Computed values

cubic AlY (Pm-3m) | DFT (LDA) | average volume per atom 22.0 Å^3/atom
rhombohedral NaLaS2 (R3m) | PET-OMAD-S (machine-learned potential) | average volume per atom 25.5 Å^3/atom
rhombohedral H3SBr (R3m), under uniaxial strain of -1.5% in the [1-100] direction | HSE06+D3 | average volume per atom 15.8 Å^3/atom
cubic GaNiRhZr (F-43m) | DFT (LDA) | average volume per atom 14.3 Å^3/atom
cubic NiCo3 (Pm-3m) | PET-OMat-S (machine-learned potential) | average volume per atom 10.8 Å^3/atom
CaBi2TiO6 (R3) | PBEsol+U | average volume per atom 14.0 Å^3/atom
orthorhombic Co2ZrSc (Cmmm) | DFT-r2SCAN | average volume per atom 16.1 Å^3/atom
rhombohedral Ti3N4 (trititanium tetranitride) (R-3m) | PET-OMat-S (machine-learned potential) | average volume per atom 10.1 Å^3/atom
YNi2Si2 (I4/mmm), -1% biaxial strain in the (110) plane | DFT-PBEsol | average volume per atom 14.4 Å^3/atom; vs observed: unstrained YNi2Si2 (I4/mmm): volume = 14.97 Å³/atom (diffraction)
rhombohedral InTe (indium(II) telluride) (R-3m) | r2SCAN+D3(BJ) | average volume per atom 36.1 Å^3/atom; vs observed: InTe (Fm-3m): volume = 29.22 Å³/atom (diffraction)
trigonal Sr3N2 (tristrontium dinitride) (P-3m1) | DFT-PBEsol | average volume per atom 24.3 Å^3/atom
orthorhombic Ga3AlBa4O10 (Fmm2) | MACE-MPA-0 (machine-learned potential) | average volume per atom 15.7 Å^3/atom
CaMgAgAuCd (C2221) | DFT-HSE06 | average volume per atom 23.4 Å^3/atom
monoclinic CdZn5MgTe7 (Cm) | r2SCAN+rVV10 | average volume per atom 29.7 Å^3/atom
hexagonal-diamond germanium | rSCAN | average volume per atom 22.8 Å^3/atom; vs observed: Ge (Fd-3m): volume = 22.63 Å³/atom (298 K, diffraction)
tetragonal SnIn2S (I-42d) | BEEF-vdW | average volume per atom 33.4 Å^3/atom
rhombohedral ScAlO3 (scandium orthoaluminate) (R3c) | DFT-PBEsol | average volume per atom 9.7 Å^3/atom; vs observed: ScAlO3 (Pnma): volume = 9.30 Å³/atom (293 K, diffraction)
Ti6PtAl (Pm-3) | DFT-r2SCAN | average volume per atom 16.2 Å^3/atom
L12 Pt3Ge (Pm-3m) | rev-vdW-DF2 | average volume per atom 15.6 Å^3/atom
rhombohedral AlGa4N2As3 (R3m), biaxial ε_∥ = -0.5%, (0001) plane | DFT-HSE06 | average volume per atom 17.8 Å^3/atom
cubic Mg3GeN (Pm-3m) | DFT-r2SCAN | average volume per atom 15.1 Å^3/atom
hexagonal InNi3 (P63/mmc), biaxial ε_∥ = +4.5%, (11-20) plane | N12 (remark: doubtful) | average volume per atom 13.2 Å^3/atom
LiSn (P2/m) | DFT-PBEsol | average volume per atom 19.9 Å^3/atom; vs observed: volume = 20.53 Å³/atom (diffraction)
orthorhombic Al3B2As5 (Imm2) | DFT-r2SCAN | average volume per atom 18.9 Å^3/atom